DFT results

compound  space group  case  experiment  method  remark  result
Mg2In7  P-31m  (10-10) face  -  r²SCAN  -  γ_surf 0.44 J m⁻²
Sr5Sn2P6  Pbam  (100) surface  -  r2SCAN+rVV10  -  γ_surf 0.68 J m⁻²
ordered Mg0.5Cd0.5Ag3  Pmm2  spin-orbit: if heavy  -  r²SCAN  -  minimum over directions of the phonon-limited resistivity ρ at 300 K (r2SCAN, with SOC correction if any) 3.02 uOhm cm; r2SCAN electrical resistivity anisotropy ratio (max/min, including any SOC correction) 1.37; Ziman resistivity ρ_e-ph at T = 77 K (r²SCAN plus SOC correction, if any) 0.71 uOhm cm; d ln ρ_e-ph/dT at T = 300 K (r2SCAN, SOC-corrected where applicable) 0.348 % per K; Drude relaxation time at 300 K 21.0 fs; r2SCAN plasma frequency 8.06 eV
NbMo5  Cmmm  (112) face  -  r2SCAN+rVV10  -  γ_surf 3.67 J m⁻²
chalcopyrite copper indium ditelluride  -  -  -  a fit to the RPA's screening (on r2SCAN's bands)  -  inverse screening length 1.15 Å⁻¹
CaAs2O6  P-31m  (10-11) face  -  r²SCAN  -  ionization energy 7.40 eV
Sc2Cd3In3  Pmmm  (112) face  -  r²SCAN  -  work function φ 3.97 eV
HfS2 (hafnium(IV) sulfide)  P-3m1  wavelength: 193, thickness: 2000, diameter: 80, bias: 5, gap: HSE06, bands: semilocal  -  a photodiode's simulation (drift-diffusion, with HSE06's gap and AMSET on r2SCAN's bands)  -  photodetector bandwidth 1.58 GHz; quantum efficiency η at λ = 193 nm 100 %; efficiency-bandwidth product 1.58 GHz; saturation current density J_sat 205.8 A/cm²
AcFeO3  Pm-3m  (211) face  -  r2SCAN+U  -  γ_surf 1.39 J m⁻²
VFe14Al  Cmmm  (001) surface  -  r²SCAN  -  γ_surf 2.41 J m⁻²
InCr4Se8  F-43m  -  -  r²SCAN  -  attenuation length at a wavelength of 30.4 nm from time-dependent DFT 104.6 nm; attenuation length at a wavelength of 58.4 nm from time-dependent DFT 16.8 nm; reflectivity at 30.4 nm (TDDFT) 0.10 %; reflectivity at 58.4 nm (TDDFT) 7.8 %; absorption length ratio L_abs(30.4 nm)/L_abs(58.4 nm) 6.2
Ho3RuC4  Immm  -  -  r²SCAN  -  modulus of rigidity (G) 94 GPa; elastic modulus 237 GPa
CsCu3TiSe4  P2  -  -  HSE  -  calculated smallest direct gap 2.33 eV
Hf4CN  I41md  -  -  r2SCAN+rVV10  -  second-largest principal plasma energy ħω_p as a fraction of the largest 0.90; solar absorption efficiency of a flat surface 51 %; visible light transmission (VLT) at 10 nm film thickness 35 %; plasmonic figure of merit −ε′/ε″ at 1064 nm 0.02; reflectivity at 1064 nm 54 %; reflectance contrast between polarisations at 1064 nm 16 points
Mo2O3 (dimolybdenum trioxide)  R-3c  -  -  r2SCAN+U  -  net magnetization 0.00 μB/atom
CaCdGe  P-62m  (11-20) surface  -  r²SCAN  -  γ_surf 0.97 J m⁻²
Hf2CN  R-3m  -  -  r2SCAN, with independent particles  -  film k at 365 nm 1.08; index of refraction of the film at 365 nm 2.60
MgHfO3 (magnesium hafnate)  R3c  -  -  PBE0  -  calculated smallest direct gap 7.66 eV; calculated SOC-corrected band gap 7.62 eV; ρ 7.32 g/cm³; decomposition energy (negative if stable) 30 meV per atom
CuAs2O6  C2/m  -  -  HSE  without scattering by spins  lattice contribution to the a-axis thermal conductivity at 300 K (HSE06 + BTE) 21.06 W m⁻¹ K⁻¹; κ_ph,b (300 K, HSE06 BTE) 19.54 W m⁻¹ K⁻¹; HSE06 κ_ph(300 K) along the crystallographic c axis from the Peierls–Boltzmann equation 9.15 W m⁻¹ K⁻¹; average lattice thermal conductivity without isotope scattering at 300 K from the Boltzmann transport equation using HSE06 16.88 W m⁻¹ K⁻¹; highest principal lattice thermal conductivity at 300 K from the Peierls–Boltzmann equation with the HSE06 hybrid functional 21.76 W m⁻¹ K⁻¹
AgCu2PS4  Pmn21  -  -  r2SCAN+rVV10  -  volume 18.2 Å³/atom
CsPt4O8  R-3m  -  -  HSE  -  ρ 7.18 g/cm³; decomposition energy (negative if stable) 41 meV per atom
Ba3Mo2O7  I4/mmm  -  -  r²SCAN  -  heat of formation -2.69 eV per atom
Mo3P (trimolybdenum phosphide)  I-42m  -  volume 14.46 Å³/atom (173 K, diffraction)  r²SCAN  -  volume 14.4 Å³/atom
Ba3In4O9  R32  -  -  r2SCAN0  -  heat of formation -2.24 eV per atom
TiNbAlC  P-3m1  -  -  r²SCAN  -  electron–phonon coupling constant times mean square phonon energy (r2SCAN, including any spin–orbit correction) 322 meV²; logarithmic moment ω_log of the Eliashberg spectral function at the r2SCAN level, after any spin-orbit correction 29.9 meV
Cu2SnSe2S  Cmc21  -  -  r²SCAN  -  heat of formation -0.35 eV per atom
Sc7Al3  Immm  (013) surface  -  GGA-PBEsol  -  work function φ 3.12 eV
ordered CdSn0.5Ge0.5P2  I-4  -  -  r²SCAN  -  ρ 4.68 g/cm³; decomposition energy (negative if stable) 3 meV per atom; E_coh per atom 3.02 eV per atom
RbCdInAs2  P3m1  no spin  -  r2SCAN+rVV10  -  bulk modulus B 37 GPa
Li3Bi5(PO4)6  P1  -  -  r2SCAN+rVV10  -  calculated bandgap energy 4.79 eV
ordered Cd0.25Zn0.75Te  I-42m  -  -  r²SCAN  -  net magnetization 0.00 μB/atom
CuBeGaSe3  C2221  temperature: 300  -  Boltzmann equation in r2SCAN  -  κ_l,avg (300 K, phonon BTE, r2SCAN) 10.00 W m⁻¹ K⁻¹; lattice thermal conductivity along the least conductive direction at 300 K (BTE, r2SCAN) 9.07 W m⁻¹ K⁻¹; ratio of maximum to minimum directional lattice thermal conductivity at 300 K from the Boltzmann transport equation with the r2SCAN functional 1.17; r2SCAN Boltzmann-equation mean phonon linewidth relative to frequency at 300 K 1.18 %; relative coherence contribution to the lattice thermal conductivity at 300 K (BTE, r2SCAN) 1.29 %